Computed values

We ran HSE06@PBE on monoclinic BN$_{2}$Na$_{3}$ in P2$_{1}$/c (+1.6% equibiaxial strain in (100), other strain components zero) and found that its theoretical direct gap E$_{g}$,dir is 2.902 eV.

When Pb2HfTiO6 in I4mm is calculated with rev-vdW-DF2, the theoretical direct gap E$_{g}$,dir is 2.538 eV.

We ran r2SCAN meta-GGA on sillimanite (Al$_{2}$O$_{5}$Si) (uniaxially strained by +2% along [001]) and found that its theoretical direct gap E$_{g}$,dir is 5.939 eV. When unstrained Al2O5Si (Pnma) is measured, the band gap is 9.1 eV (single crystal, XPS valence edge plus core-level electron energy loss onset).

We ran DFT-LDA on Rb2SnCl6 in Fm-3m and found that its theoretical direct gap E$_{g}$,dir is 2.146 eV. Experimentally, Rb2SnCl6 (Fm-3m) has an optical gap of 4.42 eV (powder, diffuse reflectance).

When monoclinic arsenic selenide (As$_{2}$Se$_{3}$) in C2/m ((100) plane strained biaxially by +1%) is calculated with DFT-LDA, the theoretical direct gap E$_{g}$,dir is 0.541 eV. Measurements on unstrained As2Se3 (phase not stated) find a smallest direct gap of 2.2 eV (single crystal, optical absorption and photoconduction).

We ran DFT (PBE) on a 2D sheet of bismuth trichloride (BiCl$_{3}$) (biaxially strained in plane by +2.4%) and found that its theoretical direct gap E$_{g}$,dir is 3.327 eV.

We ran rSCAN on trigonal HfSSe in P3m1 and found that its theoretical direct gap E$_{g}$,dir is 1.864 eV.

We ran HSE06@PBE on InGa3Al2P2As4 in P1 (+2% uniaxial strain along [100], other dimensions held) and found that its theoretical direct gap E$_{g}$,dir is 1.659 eV.

When rhombohedral AlGaO$_{3}$ in R$\bar{3}$ is calculated with HSE06@PBE, the theoretical direct gap E$_{g}$,dir is 5.554 eV. Measurements on AlGaO3 (alloy, R-3c) find a band gap of 6.45 eV (film, XPS energy-loss onset).

When monoclinic BiCsO$_{2}$ in C2/c is calculated with AM05, the theoretical direct gap E$_{g}$,dir is 2.278 eV.

We ran HSE06@PBE on YAl7N8 in P4/mmm (at 4.5 GPa) (remark: doubtful: the step to a band edge, which was taken from another method's bands, may not hold here) and found that its theoretical direct gap E$_{g}$,dir is 1.594 eV.

When orthorhombic K$_{2}$O$_{6}$TaV in Amm2 ((001) plane strained biaxially by -1.5%) is calculated with DFT (PBEsol), the theoretical direct gap E$_{g}$,dir is 2.478 eV.

We ran r2SCAN meta-GGA on zinc-blende aluminium phosphide in F$\bar{4}$3m and found that its theoretical direct gap E$_{g}$,dir is 3.940 eV. Experimentally, it has a smallest direct gap of 3.62 eV.

We ran DFT (PBE) on trigonal ordered Mg$_{0.4}$Cd$_{0.4}$Hg$_{0.2}$Se in P3m1 ((11$\bar{2}$0) plane strained biaxially by +3%) (remark: doubtful: the gap is so narrow that the bands may be crossed or inverted) and found that its theoretical direct gap E$_{g}$,dir is 0.083 eV.

When a 2D sheet of ordered MoS$_{1.5}$Se$_{0.5}$ (biaxially strained in plane by -2.4%) is calculated with HSE06@PBE, the theoretical direct gap E$_{g}$,dir is 2.223 eV.

When trigonal ordered AlP$_{0.5}$As$_{0.5}$ in P3m1 (+3.6% equibiaxial strain in (0001), other strain components zero) is calculated with GW (G0W0 from LDA), the theoretical direct gap E$_{g}$,dir is 1.795 eV.

When zinc-blende gallium(III) nitride ((110) plane strained biaxially by +2.4%) is calculated with HSE06@PBE, the theoretical direct gap E$_{g}$,dir is 2.574 eV. As measured, unstrained GaN (zinc blende, F-43m) has a band gap of 3.28 eV (direct).

We ran PW91 on rhombohedral GaInO$_{3}$ in R3c ((11$\bar{2}$0) plane strained biaxially by -1.5%) and found that its theoretical direct gap E$_{g}$,dir is 1.428 eV. In experiments on unstrained GaInO3 (β-Ga2O3 type, C2/m), the band gap is 3.3 eV (approximate).

When monoclinic ordered Mg$_{0.5}$Zn$_{0.5}$O in Cm is calculated with PBE+D3, the theoretical direct gap E$_{g}$,dir is 1.750 eV. When Mg0.5Zn0.5O (alloy, P63mc) is measured, the band gap is 4.5 eV (film).

We ran LDA (VWN) on tetragonal copper iodide (CuI) in P4/nmm (under uniaxial strain of +2% in the [110] direction, other dimensions fixed) and found that its theoretical direct gap E$_{g}$,dir is 1.295 eV. As measured, unstrained CuI (F-43m) has a band gap of 2.95 eV (298 K).

We ran PBE0@PBE on 2H-SnS2 in P-3m1 and found that its theoretical direct gap E$_{g}$,dir is 3.450 eV. Measurements on it find a smallest direct gap of 2.88 eV (optical measurement).

We ran DFT (PBE) on tetragonal Al$_{3}$As$_{2}$P in I$\bar{4}$m2 (uniaxially strained by +1.2% along [001]) and found that its theoretical direct gap E$_{g}$,dir is 1.863 eV.

When tetragonal ordered Sn$_{0.25}$Si$_{0.75}$ in P$\bar{4}$m2 is calculated with DFT (PBE), the theoretical direct gap E$_{g}$,dir is 0.490 eV.

We ran r2SCAN meta-GGA on NaLuS2 in R-3m (+4.5% uniaxial strain along [1-100], other dimensions held) and found that its theoretical direct gap E$_{g}$,dir is 3.657 eV.

We ran DFT (PBEsol) on zinc-blende ZnSe in F-43m and found that its theoretical direct gap E$_{g}$,dir is 1.237 eV. Experiment gives ZnSe (F-43m) a band gap of 2.7 eV (zincblende, 298 K).

We ran rev-vdW-DF2 on orthorhombic B$_{3}$InN$_{4}$ in Imm2 (P = 3 GPa) and found that its theoretical direct gap E$_{g}$,dir is 1.037 eV.

When cubic gallium(III) phosphide is calculated with PBE0, the theoretical direct gap E$_{g}$,dir is 3.449 eV. Measurements on GaP (F-43m) find a smallest direct gap of 2.78 eV (E0 end point of the alloy series).

We ran HSE06@PBE on cubic Mg$_{4}$O$_{8}$PbSi in F$\bar{4}$3m ((111) plane strained biaxially by +2%) and found that its theoretical direct gap E$_{g}$,dir is 3.184 eV.

When rhombohedral Pt$_{2}$RbS$_{3}$ in R$\bar{3}$m (in the unit cell of KPt$_{2}$S$_{3}$) is calculated with HSE06@PBE, the theoretical direct gap E$_{g}$,dir is 2.067 eV.

We ran HSE06 hybrid DFT on monoclinic ordered ScTa$_{0.5}$Nb$_{0.5}$O$_{4}$ in P2 and found that its theoretical direct gap E$_{g}$,dir is 5.265 eV.

When a 2D sheet of titanium nitride bromide (TiNBr) is calculated with HSE06 hybrid DFT, the theoretical direct gap E$_{g}$,dir is 1.552 eV.

When monoclinic ordered Ga$_{0.25}$Al$_{0.75}$As in Pm ([001]–[100] shear strain: +1.5%) is calculated with DFT (PBE), the theoretical direct gap E$_{g}$,dir is 1.032 eV. Measurements on unstrained Ga0.25Al0.75As (alloy, F-43m) find a smallest direct gap of 2.42 eV (300 K, Schottky barrier photoresponse).